formula, symmetry, system, method, remark, result, experiment
Pt5Si, P-1, -, N12, -, cell volume per atom 14.8 Å^3/atom, -
ordered Si₀.₅Ge₀.₅, P3m1, -, LDA, -, cell volume per atom 20.9 Å^3/atom, -
PbSi₃, C2/m, -, PBEsol, -, cell volume per atom 24.1 Å^3/atom, -
SnIrSr, P4/nmm, -, r²SCAN, -, formation energy from the elements -0.55 eV per atom, -
Zr₂TiSe₃S₃, P1, -, rVV10, -, formation energy from the elements -1.41 eV per atom, -
ZnHf₂N, R3̄m, -, r2SCAN+D3(BJ)-ATM, -, formation energy from the elements -1.07 eV per atom, -
ordered Ga₀.₂₅Al₀.₇₅Sb, Pmm2, -, r2SCAN+D4, -, highest zone-center phonon frequency of the computed cell 338.9 cm⁻¹, -
AgIrBa₂C, P4/mmm, -, LDA, -, cell volume per atom 24.8 Å^3/atom, -
Sc8LiMg3, Cm, -, PBEsol, -, formation energy from the elements 0.01 eV per atom, -
PtIr₃Ge₄, P4/mmm, -, LAK, -, computed band gap 0.00 eV, -
δ-GaSe, -, uniaxial [112̄0] strain of -2%, evGW0@r2SCAN, -, computed lowest direct bandgap 2.418 eV, "GaSe (P63mc): band gap 3.5 eV (film, 1 layer, 77 K, scanning tunnelling spectroscopy)"
CrB-type CoY, Cmcm, -, r2SCAN+rVV10, -, cell volume per atom 19.8 Å^3/atom, -
B₂NAs, P4̄m2, under 5 GPa pressure, PBEsol, without LO-TO splitting, maximum zone-center phonon frequency (no LO-TO splitting) 851 cm⁻¹, -
ordered Mg₀.₂₅Zn₀.₇₅S, Amm2, -, PBEsol, -, cell volume per atom 21.0 Å^3/atom, -
Al₂CuZr, P4/mmm, -, optB88-vdW, -, lowest zone-center optical phonon frequency (negative if imaginary) 112.5 cm⁻¹, -
SnIn₂Te, I4̄2d, -, M06-SX, -, computed band gap 0.38 eV, -